Simulation summary

Calculations on MgRhNi$_2$C (P4/mmm, no. 123) with hybrid DFT (HSE06) yield a calculated E$_{gap}$ of 0.00 eV.

With PBEsol+DMFT, we obtain for LuNbSe4 (P2/c) a calculated E$_{gap}$ of 0.45 eV.

With DFT (r2SCAN), we obtain for A15 V$_3$Sn (+1% biaxial strain in the (001) plane) a calculated E$_{gap}$ of 0.00 eV. Experiment gives unstrained V3Sn (A15, Pm-3n) a band gap of 0 eV (a metal, no gap).

Calculations on Zn2SnGeAs4 (I-4) with PBEsol0 yield a calculated E$_{gap}$ of 1.58 eV.

With r2SCAN+rVV10, we obtain for 2H-vanadium ditelluride (P6$_3$/mmc, no. 194) (remark: doubtful: so small a gap may close between the k-points) a calculated E$_{gap}$ of 0.05 eV.

Calculations on Sr2H4SeS3 (Cm) (-2% uniaxial strain along [001]) with mBEEF yield a calculated E$_{gap}$ of 3.96 eV.

Calculations on AlBNP (P3m1, no. 156) (at 15 GPa) with M06-2X yield a calculated E$_{gap}$ of 4.05 eV.

With GFN1-xTB (tight binding), we obtain for WSSe (Cm) (remark: doubtful: it relaxed to a cell whose proportions differ from the given one's by over 8%) a calculated E$_{gap}$ of 1.50 eV. In experiments on WSSe (P3m1), the optical gap is 1.89 eV (film, 1 layer, 4 K, reflectance contrast and photoluminescence).